compound & space group & case & method & remark & result & observed \\
\hline
cubic RhSn$_{2}$ & Fm-3m, #225 & - & DFT (PBEsol) & - & atomic volume 21 Å^3/atom & RhSn2 (I4/mcm): volume = 19.37 Å³/atom (diffraction) \\
Ca2AuO2Br & R-3m & - & DFT (PBEsol) & - & VRH shear modulus G 22.87 GPa; polycrystalline Young's modulus (Hill) 61.13 GPa; stiffness matrix element C11 99.16 GPa; stiffness matrix element C12 50.74 GPa; stiffness matrix element C13 37.32 GPa & - \\
cubic PtAg$_{3}$ & Pm-3m, #221 & P = 4 GPa & HSE06 hybrid DFT & - & calculated bandgap energy 0.0 eV & - \\
orthorhombic BaSr$_{3}$H$_{4}$As$_{4}$ & Imm2, #44 & - & DFT (PBEsol) & - & formation energy from the elements -0.7 eV atom⁻¹ & - \\
monoclinic Sc$_{2}$InAlN$_{4}$ & Pm, #6 & - & DFT (PBEsol) & - & formation energy from the elements -1.2 eV atom⁻¹ & - \\
orthorhombic ordered ZrTe$_{0.5}$Se$_{0.5}$ & Imma, #74 & - & r2SCAN meta-GGA & - & mean separation ⟨d⟩ between tellurium and its 6 closest neighbors 3.099 Å & - \\
hexagonal NaBC & P6$_{3}$/mmc, #194 & (0001) in-plane biaxial strain of -1.5% & HSE06 hybrid DFT & - & calculated bandgap energy 1.7 eV & - \\
zinc-blende GaSb & F-43m, #216 & strained +6.75% in shear between [110] and [001] & HSE06 hybrid DFT & - & energy relative to the unstrained structure 19.18 meV per atom; tangential stress 3.195 GPa & - \\
trigonal HfZr$_{2}$Se$_{3}$Te$_{3}$ & P3m1, #156 & P = 3 GPa & rVV10 & - & D(E) averaged from about 0.2 eV below to about 0.2 eV above E$_{F}$ 0.283 states/eV per atom & - \\
B5N4Sb & Imm2 & on the lattice of B5N4As & r2SCAN meta-GGA & - & lowest optical-branch frequency at the BZ center (negative for an imaginary mode) 173.7 cm-1 & - \\
cubic Li$_{3}$SbS$_{4}$ & P-43m, #215 & (001) in-plane biaxial strain of +0.5% & SCAN+rVV10 & - & atomic volume 21 Å^3/atom & - \\
tetragonal WMoSn & I4/mmm, #139 & P = 4.5 GPa & OFR2 & - & D(E) averaged from about 0.2 eV below to about 0.2 eV above E$_{F}$ 0.297 states/eV per atom & - \\
hexagonal Ge$_{3}$C & P-6m2, #187 & - & PET-MAD-S 1.6 (machine-learned potential) & without LO-TO splitting & maximum zone-center phonon frequency (no LO-TO splitting) 800 cm-1 & - \\
TiPdAuIn & F-43m & - & PET-OMat-S (machine-learned potential) & - & lowest optical-branch frequency at the BZ center (negative for an imaginary mode) 80.49 cm-1 & - \\
In2Ge2ScGaSe6 & C2 & - & DFT (PBEsol) & - & D(E) averaged from about 0.4 eV below to about 0.4 eV above E$_{F}$ 0.278 states/eV per atom & - \\
tetragonal Li$_{2}$InBS$_{4}$ & I-4, #82 & - & MACE-MPA-0+D3(BJ) (machine-learned potential) & - & lowest optical-branch frequency at the BZ center (negative for an imaginary mode) 99.83 cm-1 & - \\
rhombohedral NaIrF$_{6}$ & R-3, #148 & [1-100] axis strained uniaxially by +1.5% & r2SCAN meta-GGA & doubtful: the cells may be in different spin or electronic states, so their differences needn't come from the stated change & lowest optical-branch frequency at the BZ center (negative for an imaginary mode) 79.50 cm-1 & - \\
rhombohedral In$_{6}$AlAs$_{6}$Sb & R3m, #160 & - & r2SCAN meta-GGA & - & bulk modulus B 57 GPa & - \\
orthorhombic GaAl$_{5}$P$_{3}$Bi$_{3}$ & Pmm2, #25 & - & mTASK & - & hole effective mass m$_{h}$* harmonically averaged over directions 0.210 mₑ & - \\
monoclinic BaBi$_{2}$S$_{3}$O$_{3}$ & Cm, #8 & - & r2SCAN meta-GGA & - & electron band mass 0.26 mₑ & - \\
Mg2GaSn & I4/mmm & - & DFT (PBEsol) & - & lowest optical-branch frequency at the BZ center (negative for an imaginary mode) 87.50 cm-1; basal-plane ρ$_{e}$-ph at room temperature 9.191 μΩ-cm; 300 K lattice-scattering resistivity along c 13.06 μΩ-cm; electron-phonon interaction constant lambda 0.782; mean free path of electrons at room temperature 7.783 nm & - \\
Cs2KLaI6 & Fm-3m & - & PBE0 & - & maximum zone-centre phonon frequency ω$_{max}$ of the modelled cell 141.2 cm-1 & - \\
Nb2CSi & P63/mmc & - & HSE06 hybrid DFT & - & lowest optical-branch frequency at the BZ center (negative for an imaginary mode) 115.8 cm-1 & - \\
cubic SrHfF$_{6}$ & Fm-3m, #225 & R-3 before relaxation & r2SCAN meta-GGA & - & ρ 3.658 g/cm³; average distance from each atom to its closest neighbor 2.054 Å; a-axis length 8.837 Å; minimum distance from Hf to any other atom 2.003 Å & - \\